| formula | symmetry | system | functional | volume [Å³ per atom] | lab value |
|---|---|---|---|---|---|
| ZrTaNb2N4 | Pmm2 | -3% biaxial strain in the (001) plane | PBEsol | 10.3 | - |
| tetragonal NaSr2LaTi4O12 | #111 | -1.6% (001) biaxial strain | r²SCAN+D3(BJ) | 11.4 | - |
| rock-salt NbC | Fm-3m | -0.8% biaxial strain in the (001) plane | PBEsol | 10.8 | unstrained NbC (Fm-3m): volume = 11.16 Å³/atom (diffraction) |
| hcp Ag | #194 | uniaxially strained by +0.5% along [0001] | EAM (force field) | 17.3 | unstrained Ag (P63/mmc): volume = 17.81 Å³/atom (diffraction) |
| tetragonal BiGaO2Te | #107 | - | r²SCAN | 17.6 | - |
| trigonal ordered GaSe0.75S0.25 | #156 | - | rev-vdW-DF2 | 24.1 | - |
| orthorhombic P2TeO8 | #58 | - | PBE | 12.9 | - |
| monoclinic ScAlO3 | #15 | - | PBEsol | 9.4 | ScAlO3 (Pnma): volume = 9.30 Å³/atom (283 K, diffraction) |